Task: estimate the SOGGA result for a (110)-oriented RuIr2NiAl4 surface in P4mm (thickness t = 6.3 Å).
Answer: electronic DOS in a window of about ±0.2 eV centered on the Fermi energy 0.557 states/eV per atom

Task: estimate the r²SCAN result for a (110)-oriented IrPtSi surface in F-43m (thickness t = 11.9 Å).
Answer: surface energy per unit area 2.20 J/m²

Q: What does GGA-PBEsol give for BaDy2NiO5 in Immm?
A: The a is 3.710 angstrom, the b lattice parameter is 5.702 angstrom, the length of lattice vector c is 11.24 angstrom, the crystal density is 8.397 g/cm³, the average nearest-neighbour interatomic distance is 2.181 angstrom and the minimum atomic pair distance r_min is 1.855 angstrom.
Measurements on it find a = 3.773, b = 5.777, c = 11.352 Å (diffraction, on the paper's own axes).

Task: estimate the MS2 result for a neutral vacant Ni site in CaF2-type nickel disilicide (24-atom supercell).
Answer: electronic DOS in a window of about ±0.4 eV centered on the Fermi energy 0.262 states/eV per atom

Q: What does GGA-PBEsol give for a (001)-oriented Mn2Pt6Ni surface in Fmmm (thickness t = 11.6 Å) (remark: not the ground state)?
A: The surface energy per unit area is 2.34 J/m².

Task: estimate the PET-OMAD-S (machine-learned potential) result for a Pb atom occupying a Sb lattice site in TiPd5Sb in P4/mmm (1 of 4 replaced).
Answer: substitution energy E_sub 0.76 eV

Task: estimate the r²SCAN result for BaSr2Fe3O9 in P-3m1.
Answer: formation energy -2.25 eV per atom

Task: estimate the BEEF-vdW result for a (110)-oriented Hf4RhCu surface in P4/mmm (thickness t = 9.0 Å).
Answer: electronic DOS in a window of about ±0.2 eV centered on the Fermi energy 0.801 states/eV per atom

Q: What does GGA-PBEsol give for a Co atom occupying a Fe lattice site in Mn2Fe2PtNi11 in P2/m (1 of 4 replaced)?
A: The a is 5.009 angstrom, the b lattice parameter is 3.530 angstrom, the length of lattice vector c is 10.01 angstrom, the average distance from the dopant site to its 12 nearest neighbors is 2.498 angstrom and the lattice volume change on a per-atom basis is -0.157 %.

Q: What does r2SCAN+D3(BJ) give for a neutral vacant Te site in ScTeI in P3m1 (27-atom supercell)?
A: The mean radial displacement of the defect's first coordination shell (positive outward) is 0.150 angstrom and the largest displacement of a host atom is 0.159 angstrom.

Q: What does HISS give for a neutral Mo antisite on the Ti site in TiMo7 in P4/mmm (32-atom supercell)?
A: The electronic DOS in a window of about ±0.4 eV centered on the Fermi energy is 0.386 states/eV per atom.

Q: What does r²SCAN give for Mn6CoPt in P4/mmm?
A: The electronic DOS in a window of about ±0.4 eV centered on the Fermi energy is 1.265 states/eV per atom, the spin polarization ratio near the Fermi energy is 19.33 % and the max. atomic spin moment ms is 3.021 μB.

Task: estimate the r2SCAN+D3(BJ)-ATM result for a Cl atom occupying a S lattice site in WSTe in F-43m (1 of 16 replaced) (remark: doubtful: the cells may differ in a second way, such as a distortion that only some of them made, so their differences needn't come from the stated change).
Answer: substitution energy E_sub 0.53 eV

Task: estimate the r2SCAN+D3(BJ) result for Ti5NbAl2C4 in P3m1.
Answer: electronic DOS in a window of about ±0.4 eV centered on the Fermi energy 0.315 states/eV per atom

Task: estimate the GGA-PBEsol result for a neutral Nb antisite on the Ta site (3-fold site) in TaNbC2 in P31m (36-atom supercell).
Answer: electronic DOS in a window of about ±0.4 eV centered on the Fermi energy 0.530 states/eV per atom

Q: What does HSE give for a neutral vacant In site (site 3 of 3) in YSc2In3N6 in Pmm2 (24-atom supercell)?
A: The calculated largest energy gap near the Fermi level is 1.532 eV, the calculated energy separation between the highest filled and lowest empty states is 0.000 eV, the total magnetization of the cell is 3 μB and the max. atomic spin moment ms is 0.467 μB.

Task: estimate the r2SCAN+D3(BJ) result for ZrSnSe4 in Pmn2_1.
Answer: a 3.791 angstrom, b lattice parameter 6.685 angstrom and length of lattice vector c 12.45 angstrom

Q: What does HSE give for a neutral vacant Si site in BaCuSi in P4/nmm (24-atom supercell)?
A: The electronic DOS in a window of about ±0.4 eV centered on the Fermi energy is 0.439 states/eV per atom.

Task: estimate the HSE result for a neutral vacant Zr site in a sheet of ZrS2Br2 (30-atom supercell).
Answer: thickness between the outermost atoms 4.356 angstrom, mean radial displacement of the defect's first coordination shell (positive outward) -0.025 angstrom and largest displacement of a host atom 0.657 angstrom

Task: estimate the HSEsol result for Co4ZnSi3 in R3.
Answer: electronic DOS in a window of about ±0.4 eV centered on the Fermi energy 0.178 states/eV per atom, spin polarization ratio near the Fermi energy -26.06 % and max. atomic spin moment ms 0.852 μB

Q: What does GGA-PBEsol give for CaMg2Rh in Pnma?
A: The softest optical mode frequency at q = 0 (negative if unstable) is 77.56 cm^-1.

Task: estimate the HSE result for the neutral Si self-interstitial in Sn4Ge3Si5 in Pm (24-atom supercell).
Answer: calculated energy separation between the highest filled and lowest empty states 0.128 eV

Q: What does PET-OMat-S (machine-learned potential) give for Ru4Pt2CoNiAl8 in I4/mmm?
A: The bulk modulus K is 182 GPa.

Q: What does HSE give for an atomically thin sheet of BiSb2GaSe6 in Cm (N = 3 layers) (remark: doubtful)?
A: The E_vac − E_VBM is 5.86 eV.

Q: What does HSE06@PBE give for a (001)-oriented Al2Ge2O7 surface in C2/c (thickness t = 9.1 Å)?
A: The calculated energy gap is 5.40 eV.

Q: What does r2SCAN+rVV10 give for a Bi atom occupying a S lattice site in Sr2Fe3O3S2 in Pbam (1 of 8 replaced) (remark: doubtful: it includes the strain energy of another functional's geometry)?
A: The substitution energy E_sub is 3.69 eV.

Q: What does HSE12s give for a (100)-oriented Sc3SeS2 surface in Immm (thickness t = 3.7 Å)?
A: The E_vac − EF is 2.97 eV.

Q: What does HSE give for a (110) film of LaSb (about 15 Å thick, with Gd for the outermost La)?
A: The electronic DOS in a window of about ±0.2 eV centered on the Fermi energy is 0.324 states/eV per atom, the spin polarization ratio near the Fermi energy is 1.34 % and the max. atomic spin moment ms is 7.393 μB.

Q: What does PBEsol+DMFT give for an As atom occupying an O lattice site (2-fold site) in copper metasilicate in Pmma (1 of 24 replaced) (remark: not the ground state)?
A: The largest persistent d-electron local moment in the paramagnet is 0.869 μB and the instantaneous d-shell moment (maximum over sites) is 0.968 μB.

Task: estimate the PET-OMat-S (machine-learned potential) result for Sc8MnFeCu6 in Fmmm.
Answer: VRH shear modulus G 34.24 GPa, aggregate Young's modulus Y (VRH) 89.85 GPa, frequency of the highest optical mode at Γ in the computed cell 241.3 cm^-1, mixing enthalpy with respect to Pmmm Sc4FeCu3 and Pmmm Sc4MnCu3 8.224 meV per atom, VRH Poisson's ratio 0.312 and longitudinal wave velocity of the polycrystalline aggregate 4.899 km/s

Q: What does GGA-PBEsol give for Cr substituting for Fe in hcp Fe in P63/mmc (1 in 36) (remark: doubtful)?
A: The a is 2.431 angstrom, the length of lattice vector c is 3.854 angstrom, the average distance from the dopant site to its 12 nearest neighbors is 2.417 angstrom and the lattice volume change on a per-atom basis is 0.526 %.

Task: estimate the r2SCAN+D3(BJ) result for an atomically thin sheet of HfTa2SnSe8 in P2/m (1-layer-thick film).
Answer: electronic DOS in a window of about ±0.2 eV centered on the Fermi energy 0.212 states/eV per atom